Calculated properties

At the optB86b-vdW level, hexagonal La2O2S [P-3m1] shows a calculated smallest direct gap of 3.15 eV.
At the DD-RSH-CAM with spin-orbit coupling level, pyrochlore yttrium dititanate [Fd-3m, no. 227] (structure relaxed at the r²SCAN level) shows a calculated smallest direct gap of 5.69 eV.
According to G₀W₀@r2SCAN, triclinic NbI5 (niobium(V) iodide) [P-1, no. 2] (r2SCAN+rVV10 optimized structure) has a calculated smallest direct gap of 1.76 eV.
According to PBE0, 9R-barium ruthenium trioxide has a calculated smallest direct gap of 1.76 eV.
At the HSE06+D3 level, monoclinic BiCsGeS4 [P2_1/c, no. 14] shows a calculated smallest direct gap of 2.73 eV.
At the G₀W₀@PBE level, cubic BaSnO3 [Pm-3m] (on the r2SCAN structure) shows a calculated smallest direct gap of 3.02 eV. In experiments on it, the smallest direct gap is 3.57 eV (cubic perovskite, single crystal, 300 K, STEM-EELS).
According to G₀W₀@HSE06, orthorhombic FeOCl (ferric oxychloride) [Pmmn, no. 59] (at the r2SCAN+U+rVV10 geometry) has a calculated smallest direct gap of 3.96 eV.
According to PBE+D3, phenacite-type lithium tungsten oxide has a calculated smallest direct gap of 5.17 eV.